When Au (Fm-3m) is measured, the volume is 16.96 Å³/atom (diffraction). Calculations on cubic gold (Fm-3m) with MS2 yield a volume per atom of 16.9 A^3/atom.
Calculations on Ba2SnTiO6 (P4/mmm) (at 8 GPa) with DFT (PBE) yield a volume per atom of 13.2 A^3/atom.
In experiments on unstrained LiSbO3 (Pnna), the volume is 10.78 Å³/atom (diffraction). Calculations on LiSbO3 (R-3) (-3% biaxial strain in the (11-20) plane) with SCAN yield a volume per atom of 10.7 A^3/atom.
Calculations on tetragonal scandium tantalum vanadium oxide Sc2TaVO8 (I-4) with DFT (r2SCAN) yield a volume per atom of 10.7 A^3/atom.